PBEsol run on ScNbO4 (P-4m2) finished: calculated smallest direct gap = 2.088 eV [experimental value: ScNbO4 (monoclinic wolframite-type, P2/c): band gap = 4.8 eV (powder, UV-vis diffuse reflectance)]
HSE06@PBE run on cubic CdTe, (001) plane strained biaxially by -1.5% finished: calculated smallest direct gap = 1.345 eV [experimental value: unstrained CdTe (cubic, F-43m): band gap = 1.45 eV]
r2SCAN run on In2Ga2P3As (R3m), +3% uniaxial strain along [0001], other dimensions held finished: calculated smallest direct gap = 0.344 eV
PBE0@PBE run on BC2P (P2221), -2.4% uniaxial strain along [100] finished: calculated smallest direct gap = 2.479 eV
PBE run on rhombohedral Al4C3, (11-20) plane strained biaxially by +2.4% finished: calculated smallest direct gap = 1.797 eV
PBE run on ScAlO3 (C2/m) finished: calculated smallest direct gap = 4.446 eV
PBEsol+D3(BJ) run on ordered Cd0.5Zn0.5I2, 2D form finished: calculated smallest direct gap = 2.308 eV
HSE06@PBE run on RbAuC2N2 (R-3), (0001) plane strained biaxially by +1.6% finished: calculated smallest direct gap = 4.356 eV
GW (G0W0@PBE) run on MgO (Fm-3m), (111) plane strained biaxially by +1.2% finished: calculated smallest direct gap = 6.578 eV [experimental value: unstrained MgO (rock salt, Fm-3m): band gap = 7.7 eV]
HSE06@PBE run on Ca2SnO4 (Pbam), uniaxially strained by -1% along [001] finished: calculated smallest direct gap = 4.383 eV [experimental value: unstrained Ca2SnO4 (Pbam): band gap = 5.05 eV]
HSE06@PBE run on ordered InSe0.5S0.5 (Pmn21), at 2 GPa finished: calculated smallest direct gap = 1.932 eV
PBEsol run on La2ScAlO6 (P-6m2) finished: calculated smallest direct gap = 3.269 eV
RPBE run on wurtzite BP, (0001) plane strained biaxially by -1% finished: calculated smallest direct gap = 2.813 eV [experimental value: BP (F-43m): smallest direct gap = 4.25 eV (film, photo- and electroreflectance)]
GW (G0W0@PBE) run on BN (P63/mmc), atoms initially in the NiAs-type arrangement finished: calculated smallest direct gap = 5.869 eV [experimental value: BN (hexagonal (layered), P63/mmc): smallest direct gap = 6.42 eV (film, 300 K, photocurrent excitation spectroscopy)]
B3LYP run on WTeMo2O12 (P4), (100) plane strained biaxially by -2.25% finished: calculated smallest direct gap = 2.304 eV
HSE06 run on HfSnS2Se2, sheet, +1.5% biaxial strain in its plane (remark: doubtful: the gap is so narrow that the bands may be crossed or inverted) finished: calculated smallest direct gap = 0.855 eV
PBE run on beta-Ge3N4 (P63/m), +0.5% biaxial strain in the (0001) plane finished: calculated smallest direct gap = 2.051 eV
HSE06 run on ordered Sn0.25Ge0.25Si0.5O2 (Cmm2) finished: calculated smallest direct gap = 4.359 eV
GW (G0W0@PBE) run on TaO2F (P4/mmm) finished: calculated smallest direct gap = 4.216 eV [experimental value: TaO2F (Pm-3m): optical gap = 4.1 eV (powder, diffuse reflectance)]
HSE06@PBE run on CsCl-type CsI (Pm-3m) finished: calculated smallest direct gap = 4.681 eV [experimental value: band gap = 6.4 eV (host lattice of activated phosphor)]
HSE06@PBE run on Ba2SbTaS6 (R-3) finished: calculated smallest direct gap = 1.322 eV
PBEsol run on ordered Sc0.6Ga0.4N (C2/m) finished: calculated smallest direct gap = 1.304 eV
HSE06@PBE run on MgBe2P2 (P-3m1), uniaxially strained by -1.6% along [11-20] finished: calculated smallest direct gap = 3.401 eV
PBE run on SrPbHfTiO6 (I-4), (100) plane strained biaxially by +1% finished: calculated smallest direct gap = 2.557 eV
PBE0@PBE run on ordered Pb2ZnSe0.5Te2.5 (Pm), uniaxially strained by -0.5% along [100] finished: calculated smallest direct gap = 2.075 eV
GW (G0W0@PBE) run on GeSi3 (P3m1), -3% biaxial strain in the (0001) plane finished: calculated smallest direct gap = 1.636 eV
HSE06@PBE run on calcite-type InBO3, (10-10) plane strained biaxially by -3% finished: calculated smallest direct gap = 5.366 eV
LAK run on Zn2SSe (P-4m2) finished: calculated smallest direct gap = 2.439 eV
HSE06 run on pyrochlore La2Ti2O7 finished: calculated smallest direct gap = 4.363 eV [experimental value: La2Ti2O7 (monoclinic perovskite, P21): band gap = 3.8 eV]
HSE06 run on ordered W0.5Mo0.5SSe (P3m1) finished: calculated smallest direct gap = 1.839 eV [experimental value: W0.5Mo0.5SSe (alloy, P63/mmc): optical gap = 1.74 eV (nanostructure, UV-Vis absorbance)]
PBEsol run on MgS (P63mc), (11-20) plane strained biaxially by -2.25% finished: calculated smallest direct gap = 3.289 eV
PBE+D3 run on Cd6Te5Se (P31m) finished: calculated smallest direct gap = 0.534 eV